DFT results

At the HSE06 level, CaPdF4 in I41/a shows a calculated minimum direct energy gap of 3.30 eV.
At the HSE06 level, NaMnSb in P4/nmm shows a calculated E$_{g}$ of 1.3 eV.
At the r²SCAN+rVV10 level, PtGa$_{2}$Se$_{4}$ in I4/m shows a ΔE$_{f}$ of -0.6 eV atom⁻¹.
According to r2SCAN, Na$_{3}$Sb(AsF$_{6}$)$_{2}$F$_{6}$ in P$\bar{3}$ has a net magnetization of 0.0 μB per atom.
According to HSE06, InPS$_{4}$ in I$\bar{4}$ has a ΔE$_{f}$ of -0.5 eV atom⁻¹.
At the r²SCAN+rVV10 level, LaAgSb$_{2}$ in I4/mmm shows a decomposition energy (negative if stable) of 9 meV/atom and a DOS at the Fermi level of 0.21 per eV per atom.
According to optB86b-vdW, NbO$_{2}$Cl in P2$_{1}$/m has a mass density of 3.61 g/cm3 and a decomposition energy (negative if stable) of 17 meV/atom.
At the r²SCAN+rVV10 level, CaSiN$_{2}$ in Pna2$_{1}$ shows a cell volume per atom of 12 A^3/atom. In the lab, CaSiN2 (Pbca) shows a volume of 12.11 Å³/atom (150 K, diffraction).
At the r²SCAN, averaged at 300 K level, NbMo$_{2}$ReTe$_{8}$ in Pmm2 shows an avg. m$_{h}$* of 2.02 m_e.
At the r2SCAN level, CsNi3AuS2 in R-3m (remark: the magnetic order is undecided) shows a net magnetization of 0.2 μB per atom.
According to r²SCAN, for the best-conducting or the mean polarisation, Li$_{3}$MgPd$_{2}$Si$_{2}$ in R3m has a lowest plasmon energy for the electric field along the most conductive direction or averaged over directions of 2.62 eV.
At the r2SCAN level, KAsH$_{2}$ in Cm shows a net magnetization of 0.0 μB per atom.